DFT results

When Br substituting for Se (site 1 of 4) in Sc2GeSe4 [R3m] (1 in 16) is calculated with r2SCAN+rVV10, the calculated widest gap near the Fermi level is 0.432 eV and the calculated gap between filled and empty levels is 0.000 eV.

We ran M05 on sulfur incorporated on the tellurium sublattice in Cu₂HgSiSe₂Te₂ [C2] (1 of 8 replaced) and found that its calculated widest gap near the Fermi level is 1.800 eV and its calculated gap between filled and empty levels is 1.800 eV.

When wolframite-type gallium orthotantalate is calculated with DD-RSH-CAM, the calculated widest gap near the Fermi level is 6.402 eV and the calculated gap between filled and empty levels is 6.402 eV. In the lab, it shows a band gap of 4.61 eV (powder, diffuse reflectance).

When SnZrGe₂O₇ [C2] is calculated with AM05, the calculated widest gap near the Fermi level is 2.948 eV and the calculated gap between filled and empty levels is 2.948 eV.

We ran GW (G₀W₀@r2SCAN) on 4H-SnS2 [P63mc] and found that its calculated widest gap near the Fermi level is 2.312 eV and its calculated gap between filled and empty levels is 2.312 eV. Experimentally, SnS2 (P63mc) has a band gap of 2.22 eV (4-layer polytype, optical absorption).

When tin incorporated on the silicon sublattice (site 1 of 7) in 21R-carborundum (with 3.57% tin) is calculated with MS-B86bl, the calculated widest gap near the Fermi level is 1.850 eV and the calculated gap between filled and empty levels is 1.850 eV. Experimentally, undoped SiC (21R, R3m) has a band gap of 2.85 eV (4 K).

We ran vdW-DF on In₄GaAl₃Sb₈ [P1] and found that its calculated widest gap near the Fermi level is 0.408 eV and its calculated gap between filled and empty levels is 0.408 eV.

We ran r2SCAN+D3(BJ)-ATM on Bi substituting for Ca (site 1 of 3) in breyite (CaSiO3) [P-1] (1 in 6) and found that its calculated widest gap near the Fermi level is 3.051 eV and its calculated gap between filled and empty levels is 1.331 eV.

When Bi₅SbSe₂Te₇ [P1] is calculated with r2SCAN+rVV10, the calculated widest gap near the Fermi level is 0.442 eV and the calculated gap between filled and empty levels is 0.442 eV.

We ran PBEsol on carbon incorporated on the zinc sublattice in cubic spinel zinc gallium oxide (1 of 4 replaced) and found that its calculated widest gap near the Fermi level is 1.780 eV and its calculated gap between filled and empty levels is 0.347 eV.

We ran DSH on YTl₂InBr₆ [R3] and found that its calculated widest gap near the Fermi level is 4.627 eV and its calculated gap between filled and empty levels is 4.627 eV.

When a neutral missing phosphorus atom (site 2 of 4) in In₂GaP₂As [Pm] (cell size N_atoms = 24) is calculated with HSE06, the calculated widest gap near the Fermi level is 0.500 eV and the calculated gap between filled and empty levels is 0.000 eV.

We ran r²SCAN on neutral lead on the thallium site in Tl₂PbHfSe₄ [C2/c] (cell size N_atoms = 32) (remark: doubtful: the moment doesn't fit the electron count, so bands are partly filled on this k-mesh) and found that its calculated widest gap near the Fermi level is 0.561 eV and its calculated gap between filled and empty levels is 0.000 eV.

We ran mTASK on Cu substituting for Mn in Li2MnSiO4 [Pmn21] (1 in 4) and found that its calculated widest gap near the Fermi level is 4.341 eV and its calculated gap between filled and empty levels is 0.153 eV.

When tin incorporated on the aluminum sublattice in a sheet of aluminium trichloride (1 of 8 replaced) is calculated with r²SCAN, the calculated widest gap near the Fermi level is 3.334 eV and the calculated gap between filled and empty levels is 0.483 eV.

When Rb₂AgCoCl₆ [Fm3̄m] is calculated with PBEsol, the calculated widest gap near the Fermi level is 0.237 eV and the calculated gap between filled and empty levels is 0.237 eV.

When a neutral missing tellurium atom (site 1 of 2) in Cd₄HgS₃Te₂ [Cm] (cell size N_atoms = 30) is calculated with HSE06, the calculated widest gap near the Fermi level is 0.262 eV and the calculated gap between filled and empty levels is 0.262 eV.

We ran HSE06 on gallium incorporated on the lead sublattice in lead(II) zirconate [Imma] (1 of 8 replaced) (remark: doubtful) and found that its calculated widest gap near the Fermi level is 1.604 eV.

When hafnium incorporated on the bismuth sublattice in bismuth oxytelluride [I4/mmm] (1 of 10 replaced) is calculated with HSE06, the calculated widest gap near the Fermi level is 0.525 eV and the calculated gap between filled and empty levels is 0.000 eV.

When In₂GaAl₃P₆ [C2] is calculated with HSE06, the calculated widest gap near the Fermi level is 2.255 eV and the calculated gap between filled and empty levels is 2.255 eV.

When Be₅Zn₅S₈Te₂ [Cm] is calculated with HSE06, the calculated widest gap near the Fermi level is 1.963 eV and the calculated gap between filled and empty levels is 1.963 eV.

When a neutral Li interstitial in monoclinic Lu2O3 [C2/m] (30-atom cell) is calculated with HSE06, the calculated widest gap near the Fermi level is 5.264 eV and the calculated gap between filled and empty levels is 0.000 eV. Measurements on undoped Lu2O3 (Ia-3) find a band gap of 5.5 eV.

When gold incorporated on the silver sublattice in silver gallium ditelluride [I4̄2d] (1 of 8 replaced) is calculated with HSEsol, the calculated widest gap near the Fermi level is 0.984 eV and the calculated gap between filled and empty levels is 0.984 eV. Experimentally, undoped AgGaTe2 (chalcopyrite, I-42d) has a band gap of 1.32 eV (direct).

We ran HSE06 on mercury incorporated on the gallium sublattice (site 2 of 2) in CdGa₄O₇ [C2/c] (1 of 8 replaced) and found that its calculated widest gap near the Fermi level is 1.663 eV, its calculated gap between filled and empty levels is 1.436 eV, its net spin moment of the cell is 1 μB and its largest spin moment on one atom is 0.546 μB.

We ran MN12-SX on W₃MoS₇Se [Pm] and found that its calculated widest gap near the Fermi level is 1.316 eV and its calculated gap between filled and empty levels is 1.316 eV.

When iron incorporated on the indium sublattice in delafossite silver indium oxide [R3̄m] (1 of 7 replaced) is calculated with sX-LDA (remark: doubtful: the run may have ended in a false, metastable or unconverged electronic or spin state), the calculated widest gap near the Fermi level is 1.756 eV, the calculated gap between filled and empty levels is 1.756 eV, the net spin moment of the cell is 1 μB and the largest spin moment on one atom is 1.280 μB. Measurements on undoped AgInO2 (3-layer polytype, R-3m) find a band gap of 2.05 eV (powder, diffuse reflectance).

When manganese incorporated on the titanium sublattice (site 2 of 2) in La₄Ti₃O₁₂ [R3̄] (1 of 6 replaced) is calculated with BLYP, the calculated widest gap near the Fermi level is 1.921 eV and the calculated gap between filled and empty levels is 1.921 eV. Experimentally, La4Ti3O12 (R-3) has an optical gap of 3.9 eV (at an unstated temperature, from a diffuse-reflectance Tauc plot, on a powder).

We ran PBEsol on zinc incorporated on the cadmium sublattice in CdB₂GeO₆ [R3̄] (1 of 4 replaced) and found that its calculated widest gap near the Fermi level is 3.569 eV and its calculated gap between filled and empty levels is 3.569 eV.

We ran HSE06 on Mg substituting for Au (site 2 of 2) in CsAuF4 [C2/m] (1 in 4) and found that its calculated widest gap near the Fermi level is 4.309 eV, its calculated gap between filled and empty levels is 0.252 eV, its net spin moment of the cell is 1 μB and its largest spin moment on one atom is 0.244 μB.

We ran HSE06 on sulfur incorporated on the selenium sublattice in chalcopyrite CuBSe₂ (1 of 16 replaced) and found that its calculated widest gap near the Fermi level is 2.383 eV and its calculated gap between filled and empty levels is 2.383 eV.

We ran HSE06 on Ge substituting for Si in chalcopyrite MgSiAs2 [I-42d] (1 in 16) and found that its calculated widest gap near the Fermi level is 1.862 eV and its calculated gap between filled and empty levels is 1.862 eV. Experimentally, undoped MgSiAs2 (I-42d) has a band gap of 1.83 eV.

We ran r²SCAN on Ga4AlP4As [I-4m2] and found that its calculated widest gap near the Fermi level is 1.725 eV and its calculated gap between filled and empty levels is 1.725 eV.